First-principles data

We ran GGA-PBE on BaCaTi2O6 in P4mm, tetragonal and found that its unit-cell edge length a is 5.533 Å, its lattice constant c is 4.269 Å, its mass density is 4.691 g/cm^3, its ⟨d_NN⟩ is 2.022 Å, its shortest bond length from Ca to its first coordination sphere is 2.382 Å and its longest Ca–X distance (X = first-shell neighbor) is 2.382 Å.

We ran GGA-PBEsol on NbSiC2 in P63mc, hexagonal (P = 20 GPa) and found that its unit-cell edge length a is 3.118 Å, its lattice constant c is 10.63 Å, its mass density is 5.381 g/cm^3, its ⟨d_NN⟩ is 1.897 Å, its shortest bond length from Nb to its first coordination sphere is 1.994 Å and its longest Nb–X distance (X = first-shell neighbor) is 2.122 Å.

We ran GGA-PBEsol on Na2Zn2SiSe in P4mm and found that its unit-cell edge length a is 4.160 Å, its lattice constant c is 7.066 Å, its mass density is 3.853 g/cm^3, its ⟨d_NN⟩ is 2.671 Å, its shortest bond length from Se to its first coordination sphere is 2.774 Å and its longest Se–X distance (X = first-shell neighbor) is 3.044 Å.

We ran GGA-PBEsol on PtAuNiAl in Pmmm, orthorhombic (P = 9 GPa) and found that its unit-cell edge length a is 3.655 Å, its b-axis length is 3.735 Å, its lattice constant c is 3.901 Å, its mass density is 14.90 g/cm^3, its ⟨d_NN⟩ is 2.613 Å and its average distance from the Ni site to its 12 nearest neighbors is 2.662 Å.

When Ge3Si in P3m1, trigonal (uniaxial [1-100] strain of +2.4%) is calculated with GGA-PBEsol, the unit-cell edge length a is 4.026 Å, the lattice constant c is 13.01 Å, the mass density is 4.542 g/cm^3, the ⟨d_NN⟩ is 2.432 Å, the shortest bond length from Ge to its first coordination sphere is 2.418 Å and the longest Ge–X distance (X = first-shell neighbor) is 2.474 Å.

When ZrNb2MoN4 in P2/m (-1.6% uniaxial strain along [010]) is calculated with GGA-PBEsol, the unit-cell edge length a is 5.092 Å, the b-axis length is 2.883 Å, the lattice constant c is 5.809 Å, the mass density is 8.354 g/cm^3, the ⟨d_NN⟩ is 2.194 Å and the shortest bond length from N to its first coordination sphere is 2.163 Å.

We ran GGA-PBEsol on a two-dimensional crystal of Sn2PtS2Se4 and found that its unit-cell edge length a is 3.717 Å, its b-axis length is 19.16 Å, its ⟨d_NN⟩ is 2.525 Å, its thickness excluding van der Waals radii is 3.207 Å, its shortest bond length from Sn to its first coordination sphere is 2.556 Å and its longest Sn–X distance (X = first-shell neighbor) is 2.701 Å.

We ran GGA-PBEsol on Cd5S2Se2Te in I-4m2, tetragonal (P = 1 GPa) and found that its unit-cell edge length a is 4.279 Å, its lattice constant c is 30.00 Å, its mass density is 5.514 g/cm^3, its ⟨d_NN⟩ is 2.584 Å, its shortest bond length from S to its first coordination sphere is 2.536 Å and its longest S–X distance (X = first-shell neighbor) is 2.540 Å.

When HfTiO2S2 in Cmmm, orthorhombic (P = 12 GPa) is calculated with GGA-PBEsol, the unit-cell edge length a is 6.529 Å, the b-axis length is 8.462 Å, the lattice constant c is 3.074 Å, the mass density is 6.306 g/cm^3, the ⟨d_NN⟩ is 2.103 Å and the shortest bond length from O to its first coordination sphere is 1.954 Å.

When a two-dimensional crystal of MgPbO2 is calculated with GGA-PBEsol, the unit-cell edge length a is 3.952 Å, the ⟨d_NN⟩ is 2.082 Å, the thickness excluding van der Waals radii is 1.546 Å, the shortest bond length from O to its first coordination sphere is 2.006 Å and the longest O–X distance (X = first-shell neighbor) is 2.006 Å.

When BiVO4 in P-4m2, tetragonal is calculated with GGA-PBE, the unit-cell edge length a is 3.459 Å, the lattice constant c is 6.194 Å, the mass density is 7.258 g/cm^3, the ⟨d_NN⟩ is 2.042 Å, the shortest bond length from Bi to its first coordination sphere is 2.213 Å and the longest Bi–X distance (X = first-shell neighbor) is 2.213 Å. When BiVO4 (pucherite, Pbcn) is measured, the density is 6.57 g/cm³ (calculated from X-ray cell).

When SnP in I4mm is calculated with GGA-PBE, the unit-cell edge length a is 3.868 Å, the lattice constant c is 6.077 Å, the mass density is 5.468 g/cm^3, the ⟨d_NN⟩ is 2.637 Å, the shortest bond length from P to its first coordination sphere is 2.637 Å and the longest P–X distance (X = first-shell neighbor) is 2.764 Å. Experimentally, it has a = 3.831, c = 5.963 Å (GeP type, tetragonal, high-pressure phase quenched to ambient, powder X-ray diffraction) and a density of 5.68 g/cm³ (GeP type, tetragonal, high-pressure phase quenched to ambient, powder X-ray diffraction).

When W3MoS2Se6 in P3m1, trigonal is calculated with PBE+D3(BJ), the unit-cell edge length a is 3.244 Å, the lattice constant c is 25.19 Å, the mass density is 8.575 g/cm^3, the ⟨d_NN⟩ is 2.491 Å, the shortest bond length from Mo to its first coordination sphere is 2.518 Å and the longest Mo–X distance (X = first-shell neighbor) is 2.520 Å.

We ran GGA-PBEsol on MnTe in P63/mmc, hexagonal (under biaxial strain of +1% in the (11-20) plane) and found that its unit-cell edge length a is 3.995 Å, its lattice constant c is 6.251 Å, its mass density is 7.075 g/cm^3, its ⟨d_NN⟩ is 2.773 Å, its shortest bond length from Mn to its first coordination sphere is 2.773 Å and its longest Mn–X distance (X = first-shell neighbor) is 3.126 Å. Measurements on unstrained MnTe (NiAs type, P63/mmc) find a = 4.132, c = 6.712 Å. Measurements on unstrained MnTe (hexagonal, P63/mmc) find a density of 6 g/cm³ (298 K).

When In2PAs in R3m, rhombohedral is calculated with GGA-PBE, the unit-cell edge length a is 4.294 Å, the lattice constant c is 21.05 Å, the mass density is 4.972 g/cm^3, the ⟨d_NN⟩ is 2.608 Å, the shortest bond length from In to its first coordination sphere is 2.584 Å and the longest In–X distance (X = first-shell neighbor) is 2.675 Å.

When Sn2GeSi in Pmm2, orthorhombic is calculated with DFT-LDA, the unit-cell edge length a is 4.192 Å, the b-axis length is 4.245 Å, the lattice constant c is 6.029 Å, the mass density is 5.234 g/cm^3, the ⟨d_NN⟩ is 2.528 Å and the shortest bond length from Sn to its first coordination sphere is 2.575 Å.

When SrYGaO4 in I4mm, tetragonal is calculated with GGA-PBE, the unit-cell edge length a is 3.839 Å, the lattice constant c is 12.26 Å, the mass density is 5.702 g/cm^3 and the ⟨d_NN⟩ is 2.079 Å.

We ran GGA-PBE on VO in R-3m, rhombohedral and found that its unit-cell edge length a is 3.184 Å, its lattice constant c is 6.595 Å, its mass density is 5.759 g/cm^3, its ⟨d_NN⟩ is 2.142 Å, its shortest bond length from O to its first coordination sphere is 2.142 Å and its longest O–X distance (X = first-shell neighbor) is 2.142 Å. Experimentally, VO (Fm-3m) has a density of 5.55 g/cm³ (298 K).

When 2H-BaMnO3 in P63/mmc, hexagonal (spin-unpolarized) is calculated with GGA-PBE, the unit-cell edge length a is 5.738 Å, the lattice constant c is 4.786 Å, the mass density is 5.846 g/cm^3 and the ⟨d_NN⟩ is 2.092 Å. Experimentally, BaMnO3 (P63/mmc) has a = 5.699, c = 4.814 Å (diffraction). Experimentally, BaMnO3 (β, hexagonal, P63/mmc) has a density of 6.11 g/cm³ (X-ray density).

We ran GGA-PBEsol on Pd5Ge2Si3 in C2/m (at 2 GPa) and found that its unit-cell edge length a is 12.82 Å, its b-axis length is 3.861 Å, its lattice constant c is 6.704 Å, its mass density is 8.313 g/cm^3, its ⟨d_NN⟩ is 2.424 Å and its shortest bond length from Pd to its first coordination sphere is 2.353 Å.

When Ge2SbAlTe5 in P3m1, trigonal (under biaxial strain of +1% in the (0001) plane) is calculated with rev-vdW-DF2, the unit-cell edge length a is 4.225 Å, the lattice constant c is 16.70 Å, the mass density is 5.995 g/cm^3, the ⟨d_NN⟩ is 2.920 Å, the shortest bond length from Te to its first coordination sphere is 2.803 Å and the longest Te–X distance (X = first-shell neighbor) is 3.241 Å.

We ran GGA-PBEsol on Re3Co3Pt2 in P-6m2 and found that its unit-cell edge length a is 5.383 Å, its lattice constant c is 4.180 Å, its mass density is 17.82 g/cm^3, its ⟨d_NN⟩ is 2.577 Å, its shortest bond length from Pt to its first coordination sphere is 2.615 Å and its longest Pt–X distance (X = first-shell neighbor) is 2.693 Å.

When CdHg2Te3 in Imm2, orthorhombic (under biaxial strain of -3% in the (010) plane) is calculated with GGA-PBEsol, the unit-cell edge length a is 4.473 Å, the b-axis length is 14.22 Å, the lattice constant c is 6.303 Å, the mass density is 7.425 g/cm^3, the ⟨d_NN⟩ is 2.785 Å and the shortest bond length from Te to its first coordination sphere is 2.778 Å.

When MgZnSe2 in R3m, rhombohedral (uniaxial [11-20] strain of +1%) is calculated with GGA-PBEsol, the unit-cell edge length a is 4.079 Å, the lattice constant c is 20.09 Å, the mass density is 4.232 g/cm^3, the ⟨d_NN⟩ is 2.472 Å, the shortest bond length from Se to its first coordination sphere is 2.439 Å and the longest Se–X distance (X = first-shell neighbor) is 2.578 Å.